Calculated properties

| Formula | Symmetry | System | Method | Remark | Result | lab value |
|---|---|---|---|---|---|---|
| Ga3Al2P4As | R3m | (11-20) surface, 3.9 Å film | PBE | - | CBM depth below vacuum 3.72 eV | - |
| HfW2TiO8 | Cmmm | - | revPBE | doubtful: it includes the strain energy of another functional's geometry | formation energy from the elements -2.34 eV per atom | - |
| Cd2SeS | P-4m2 | - | Stillinger-Weber (force field) | - | mean atomic volume 26.2 A^3/atom | - |
| CdPbS2 | R-3m | (11-20) slab, slab thickness = 4.0 Å | PET-MAD-S 1.6 (machine-learned potential) | - | specific surface energy 0.25 J m-2 | - |
| AuRbS | Cmcm | (100) slab, slab thickness = 13.2 Å | PBEsol+D3(BJ) | - | CBM depth below vacuum 2.48 eV | - |
| orthorhombic PtSi | Pnma | - | PET-OMAD-S (machine-learned potential) | - | mean atomic volume 14.9 A^3/atom | volume 14.79 Å³/atom (diffraction) |
| Au4O3S3 | C2 | (100) surface, 17.1 Å film | LDA | - | VBM depth below vacuum 6.05 eV | - |
| TaW | Cmmm | - | PBEsol | doubtful: it includes the strain energy of another functional's geometry | formation energy from the elements -0.06 eV per atom | - |
| Sc3HfN4 | Pm-3m | O_N (next to 2 Hf and 4 Sc), substitution level 1/16 | PBE | - | DOS within ~0.4 eV of E_F 0.158 states/eV per atom | - |
| LiNa5C6 | Imm2 | (010) slab, slab thickness = 18.2 Å | WC | - | VBM depth below vacuum 4.49 eV | - |
| ilmenite-type TaLiO3 | - | (0001) slab, slab thickness = 4.8 Å | PBEsol | - | VBM depth below vacuum 6.63 eV | - |
| VMoCo2Si2 | Pmn21 | - | PBEsol | - | mean atomic volume 12.0 A^3/atom | - |
| SbNbS4 | P-6m2 | Mo_Nb, substitution level 1/4 | PBE+D3(BJ) | - | DOS within ~0.4 eV of E_F 0.486 states/eV per atom | - |
| YTaO4 | P2/c | (010) surface, 5.4 Å film | PBE0@PBE | - | calculated direct band gap 7.479 eV | bulk YTaO4 (C2/c): band gap 5.0 eV (transmittance) |
| HfSi | P63/mmc | (11-20) slab, slab thickness = 9.3 Å | PBE | - | average nearest-neighbor distance ⟨d_NN⟩ 2.658 Å; geometric slab thickness excluding atomic radii 7.542 Å; minimum atomic pair distance r_min 2.617 Å | - |
| Heusler InAu2Lu | - | Cd_In, substitution level 1/8 | PET-OMAD-S (machine-learned potential) | - | substitution energy 0.15 eV | - |
| Hg2Cs4TeS3 | Pm | - | PET-MAD-S 1.6 (machine-learned potential) | - | compression modulus 14 GPa | - |
| SnSi2O6 | C2 | neutral Vac_O (site 2 of 3), 36-atom cell, μ_i = μ_i(pure element) | r²SCAN | doubtful: it includes the strain energy of another functional's geometry | formation energy 5.68 eV | - |
| Cd5S3SeTe | R3m | (11-20) slab, slab thickness = 4.2 Å | PBEsol | - | specific surface energy 0.28 J m-2 | - |
| Ga4Sb3P | P-43m | - | PBE | doubtful | DOS within ~0.4 eV of E_F 0.036 states/eV per atom | - |
| SnSiO4 | C2221 | (110) slab, slab thickness = 10.2 Å | HSE06@PBE | - | CBM depth below vacuum 5.48 eV | - |
| MnP2SnSe4S2 | - | two-dimensional crystal | LDA | - | CBM depth below vacuum 4.56 eV | - |
| MoNbS2Se2 | P3m1 | Sb_Mo, substitution level 1/4 | r²SCAN+D3(BJ) | - | a 3.399 Å; unit-cell parameter c 12.43 Å; average distance from the dopant site to its 6 nearest neighbors 2.631 Å; relative change in volume per atom 4.290 % | - |
| WNbSe4 | P-6m2 | Sb_W, substitution level 1/4 | r²SCAN | doubtful: it includes the strain energy of another functional's geometry | substitution energy 3.49 eV | - |